{"formula": "AuGa3", "sg": "#38", "xc": "MACE-MPA-0 (machine-learned potential)", "remark": "without LO-TO splitting", "top optical phonon [cm⁻¹]": 152}
{"formula": "CuPt-ordered In2AsSb", "sg": "#160", "xc": "PBE", "volume [Å³ per atom]": 33.0}
{"formula": "6H-ZnS", "case": "P63mc starting geometry (form 2)", "xc": "PBEsol", "volume [Å³ per atom]": 19.0, "expt.": "ZnS (4-layer polytype, P63mc): volume 19.81 Å³/atom (diffraction)"}
{"formula": "NiO", "case": "sheet, -1% biaxial strain in its plane", "xc": "PET-OMat-S (machine-learned potential)", "energy relative to the unstrained cell [meV/atom]": 3.471, "mean in-plane stress, positive in tension [N/m]": -1.483}
{"formula": "SrMnO3", "sg": "I4/mcm", "case": "on the lattice of CaMnO3", "xc": "PBE", "calculated band gap [eV]": 0.54, "expt.": "SrMnO3 (4H hexagonal perovskite, P63/mmc): band gap 2.5 eV (film, UV-Vis transmission)"}
{"formula": "AlInGa6Sb8", "sg": "#216", "xc": "LAK", "remark": "doubtful: it includes the strain energy of another functional's geometry", "energy of formation [eV per atom]": -0.26}
{"formula": "CdZn2Te3", "sg": "P63mc", "xc": "r2SCAN", "bulk modulus [GPa]": 45}
{"formula": "Co4Cu3Al7", "sg": "P3m1", "xc": "EAM (force field)", "remark": "doubtful: it relaxed to a cell whose proportions differ from the given one's by over 8%", "volume [Å³ per atom]": 13.9}
{"formula": "Cu2H2OS", "sg": "#6", "case": "under biaxial strain of +1.6% in the (001) plane", "xc": "PBE", "volume [Å³ per atom]": 11.9}
{"formula": "HfS2", "sg": "#137", "xc": "HSE06@PBE", "calculated band gap [eV]": 1.65, "expt.": "HfS2 (1T, CdI2-type, P-3m1): band gap 1.99 eV (300 K, optical absorption)"}
{"formula": "B3 TiC", "xc": "WC", "mean electron mass [electron masses]": 0.51}
{"formula": "Mn2Te3", "sg": "#167", "case": "under biaxial strain of +1.6% in the (0001) plane", "xc": "PBEsol", "remark": "doubtful", "lattice constant c [Å]": 17.02, "longest distance from Te to its first shell of neighbours [Å]": 2.662, "strain normal to the (0001) plane [%]": -1.057}
{"formula": "FeCo2Ni", "sg": "P4/mmm", "xc": "PET-OMat-S (machine-learned potential)", "remark": "without LO-TO splitting", "top optical phonon [cm⁻¹]": 275}
{"formula": "Pt4AgZnIn2", "sg": "#123", "xc": "LDA", "volume [Å³ per atom]": 15.5}
{"formula": "Nb3CN2", "sg": "#164", "xc": "PBE", "density of states within about 0.2 eV of the Fermi level [states/eV per atom]": 0.433}
{"formula": "InSbSeTe2", "case": "two-dimensional crystal", "xc": "PW91", "ionization potential [eV]": 5.08}